First-principles data

compound	space group	theory	result	experiment
wurtzite AsGa	P6<sub>3</sub>mc	GFN1-xTB (tight binding)	G<sub>VRH</sub> 27.46 GPa; E<sub>Hill</sub> 70.26 GPa; stiffness matrix element C11 94.37 GPa; stiffness matrix element C12 35.76 GPa; stiffness matrix element C13 25.39 GPa; stiffness matrix element C33 116.3 GPa	AsGa (F-43m): shear modulus = 46.6 GPa; AsGa (zincblende, F-43m): Young's modulus = 120 GPa
alpha-NaFeO2-type HfN<sub>2</sub>Sr	-	DFT (PBEsol)	G<sub>VRH</sub> 123.7 GPa; E<sub>Hill</sub> 298.8 GPa; stiffness matrix element C11 342.7 GPa; stiffness matrix element C12 83.55 GPa; stiffness matrix element C13 78.81 GPa	-
Na9Pb4	Cmcm	PET-OMat-S (machine-learned potential)	G<sub>VRH</sub> 6.89 GPa; E<sub>Hill</sub> 18.01 GPa; Poisson's ratio ν<sub>H</sub> in the Hill approximation 0.307; polycrystalline longitudinal sound velocity 2.390 km/s; v<sub>t</sub> (polycrystal) 1.261 km/s; Debye characteristic temperature from elastic data 134.3 K	-
orthorhombic CoFeNiPt	Pmmm	EAM (force field)	G<sub>VRH</sub> 51.74 GPa; E<sub>Hill</sub> 142.0 GPa; Poisson's ratio ν<sub>H</sub> in the Hill approximation 0.372; polycrystalline longitudinal sound velocity 4.416 km/s; v<sub>t</sub> (polycrystal) 1.992 km/s; Debye characteristic temperature from elastic data 294.3 K	-
cubic Cr<sub>4</sub>GeS<sub>8</sub>	F-43m	PET-OMat-S (machine-learned potential)	G<sub>VRH</sub> 52.15 GPa; E<sub>Hill</sub> 129.8 GPa; Poisson's ratio ν<sub>H</sub> in the Hill approximation 0.245; polycrystalline longitudinal sound velocity 6.052 km/s; v<sub>t</sub> (polycrystal) 3.519 km/s; Debye characteristic temperature from elastic data 458.6 K	-
MgZnO2	P3m1	DFT (LDA)	G<sub>VRH</sub> 41.29 GPa; E<sub>Hill</sub> 113.0 GPa; relative energy E<sub>rel</sub> (reference: Pmn21 structure) -0.77 meV atom⁻¹	-
alpha-Sn	-	DFT (PBE)	G<sub>VRH</sub> 21.17 GPa; E<sub>Hill</sub> 53.22 GPa; stiffness matrix element C11 56.71 GPa; stiffness matrix element C12 26.38 GPa; stiffness matrix element C44 26.48 GPa; Poisson's ratio ν<sub>H</sub> in the Hill approximation 0.257	C11 = 70 GPa (inelastic neutron scattering data), C12 = 29 GPa (diamond), C44 = 36.2 GPa (semiconducting form); Sn (I41/amd): Young's modulus = 55 GPa (298 K), Poisson's ratio = 0.36; Sn (tetragonal, I41/amd): shear modulus = 20.4 GPa (polycrystal)
Zr6AlSiC4	P-6m2	MACE-MPA-0 (machine-learned potential)	G<sub>VRH</sub> 114.8 GPa; E<sub>Hill</sub> 282.5 GPa; stiffness matrix element C11 324.5 GPa; stiffness matrix element C12 101.3 GPa; stiffness matrix element C13 100.6 GPa; stiffness matrix element C33 315.6 GPa	-